{"compound": "Zr2WMo3N6", "space_group": "#156", "system": "(11-20) plane strained biaxially by -1%", "method": "r²SCAN", "mean atomic volume [Å3/atom]": 10.6}
{"compound": "hexagonal Li3P", "space_group": "#194", "system": "(0001) plane strained biaxially by +2%", "method": "CHGNet 0.3.0 (machine-learned potential)", "energy relative to the unstrained structure [meV atom⁻¹]": 3.240, "mean in-plane stress (negative in compression) [GPa]": 1.765}
{"compound": "ZrTiC2", "space_group": "P4/mmm", "method": "PET-OMAD-S (machine-learned potential)", "formation energy per atom [eV/atom]": -0.83}
{"compound": "ZrTaSiPt", "space_group": "#47", "system": "P = 12 GPa", "method": "GGA-PBE", "calculated electronic band gap [eV]": 0.00}
{"compound": "MgS", "space_group": "#186", "method": "HSE06@PBE", "calculated electronic band gap [eV]": 4.38}
{"compound": "Co", "space_group": "Fm-3m", "method": "SevenNet-0 (machine-learned potential)", "bulk modulus K [GPa]": 122, "expt.": "bulk modulus 182 GPa (300 K)"}
{"compound": "Mn3OF5", "space_group": "#2", "system": "+4.5% equibiaxial strain in (001), other strain components zero", "method": "CHGNet 0.3.0 (machine-learned potential)", "remark": "not the ground state", "energy relative to the unstrained structure [meV atom⁻¹]": 20.23, "mean in-plane stress (negative in compression) [GPa]": 4.884}
{"compound": "CuPt-ordered InGaAs2", "space_group": "R3m", "system": "+1% biaxial strain in the (0001) plane", "method": "GGA-PBEsol", "energy relative to the unstrained structure [meV atom⁻¹]": 1.872, "mean in-plane stress (negative in compression) [GPa]": 1.225}
{"compound": "Ca6Bi3Br2Cl", "space_group": "P31m", "method": "GGA-PBEsol", "CBM effective mass [m_e]": 0.22}
{"compound": "HfTa3Si4", "space_group": "#25", "method": "GGA-PBE", "electronic density of states near the Fermi level (within about 0.2 eV) [states/eV per atom]": 0.454}
{"compound": "Ge2SiC", "space_group": "#25", "system": "ε = +2% along [010], all other strain components zero", "method": "GGA-PBE", "electronic density of states near the Fermi level (within about 0.2 eV) [states/eV per atom]": 0.223, "Fermi-surface average of vF [10⁵ m/s]": 8.796, "longitudinal stress in uniaxial tension (+) or compression (−) [GPa]": 3.484}
{"compound": "4H-SiC", "system": "initial space group P63mc", "method": "PET-OMat-S (machine-learned potential)", "bulk modulus K [GPa]": 213, "expt.": "bulk modulus 220 GPa (4H, 300 K, adiabatic, from measured elastic constants)"}
{"compound": "ordered Hf0.5Ti0.5Cl4", "space_group": "#3", "method": "PBE+D3(BJ)", "calculated Eg^dir [eV]": 2.418}
{"compound": "CsO3Cl", "space_group": "#62", "system": "(001) plane strained biaxially by +2.4%", "method": "r²SCAN", "mean atomic volume [Å3/atom]": 22.4, "expt.": "unstrained CsO3Cl (R3m): volume 19.67 Å³/atom (298 K, diffraction)"}
{"compound": "YFe8CoGe2", "space_group": "I41/amd", "method": "GGA-PBE", "maximum spin magnetic moment on a single atom [μB]": 2.190}
{"compound": "ordered BeTe0.5S0.5", "space_group": "#115", "method": "GGA-PBE", "lowest Γ-point phonon frequency excluding acoustic modes (imaginary reported as negative) [1/cm]": 158.5, "mean electronic dielectric constant ε∞": 6.521}
{"compound": "ordered Hf0.5Zr0.5O2", "space_group": "#7", "method": "HSEsol", "calculated electronic band gap [eV]": 5.30}
{"compound": "YGa2N3", "space_group": "#164", "method": "GGA-PBE", "lowest Γ-point phonon frequency excluding acoustic modes (imaginary reported as negative) [1/cm]": -164.6, "mean electronic dielectric constant ε∞": 9.923, "direction-averaged n(0)": 3.150}
{"compound": "RbSn2AsBr2", "space_group": "P-6m2", "method": "PET-OMAD-S (machine-learned potential)", "mean atomic volume [Å3/atom]": 31.0}
{"compound": "ordered Zr0.5Ti0.5Cl4", "space_group": "#3", "method": "HSE", "calculated electronic band gap [eV]": 3.71}
{"compound": "Ag3Cu2NiSb2", "space_group": "#38", "method": "PET-OMat-S (machine-learned potential)", "remark": "doubtful: it relaxed to a cell whose proportions differ from the given one's by over 8%; without LO-TO splitting", "ω_max(Γ) [1/cm]": 183}
{"compound": "FePd", "space_group": "#166", "method": "EAM (force field)", "modulus of rigidity (Hill average) [GPa]": 52.84, "Young's modulus (Voigt–Reuss–Hill average) [GPa]": 143.8, "elastic tensor component C11 [GPa]": 269.6, "elastic tensor component C12 [GPa]": 135.7, "elastic tensor component C13 [GPa]": 113.7, "elastic tensor component C33 [GPa]": 282.3}
{"compound": "ecandrewsite (ZnTiO3)", "system": "(11-20) plane strained biaxially by +2.4%", "method": "PBE+U", "calculated electronic band gap [eV]": 3.46, "expt.": "unstrained ZnTiO3 (R-3): band gap 3.1 eV"}
{"compound": "cubic BaSnO3", "space_group": "Pm-3m", "method": "LDA", "remark": "doubtful: it includes the strain energy of another functional's geometry", "formation energy per atom [eV/atom]": -2.54}
{"compound": "Ni3Al4", "space_group": "#12", "method": "GGA-PBEsol", "lowest Γ-point phonon frequency excluding acoustic modes (imaginary reported as negative) [1/cm]": 124.5}
{"compound": "PbSbAsO6", "space_group": "#149", "system": "+2.4% equibiaxial strain in (0001), other strain components zero", "method": "GGA-PBEsol", "energy relative to the unstrained structure [meV atom⁻¹]": 16.44, "mean in-plane stress (negative in compression) [GPa]": 7.750}
{"compound": "zinc-blende InSb", "space_group": "F-43m", "method": "GGA-PBE", "estimated Vickers hardness (empirical correlation) [GPa]": 2.882, "longitudinal wave velocity of the polycrystalline aggregate [km/s]": 3.399, "vt (polycrystal) [km/s]": 1.884, "Debye temperature ΘD from the average sound velocity [K]": 188.3, "expt.": "microindentation hardness 220 kgf/mm², longitudinal speed of sound 3.8 km/s, transverse speed of sound 1.91 km/s (293 K), Debye temperature 206 K (calorimetric)"}
{"compound": "Pt2ReGa", "space_group": "#225", "method": "GGA-PBEsol", "mean atomic volume [Å3/atom]": 15.0}
{"compound": "CoNiSi4", "space_group": "#123", "system": "+1% uniaxial strain parallel to [001]", "method": "PET-OMat-S (machine-learned potential)", "energy relative to the unstrained structure [meV atom⁻¹]": 0.362, "longitudinal stress in uniaxial tension (+) or compression (−) [GPa]": 0.881}
{"compound": "YAl3Ga2N6", "space_group": "P3m1", "system": "-3.6% biaxial strain in the (0001) plane, other dimensions held", "method": "GGA-PBE", "remark": "doubtful: the gap is so narrow that the bands may be crossed or inverted", "calculated electronic band gap [eV]": 0.12}
{"compound": "Sr2AlBiO6", "space_group": "#225", "method": "r2SCAN+D3(BJ)", "remark": "doubtful", "directionally averaged hole effective mass (harmonic mean) [m_e]": 0.999}
{"compound": "ThCr2Si2-type LaCo2P2", "space_group": "I4/mmm", "method": "vdW-DF-C09", "formation energy per atom [eV/atom]": -1.04}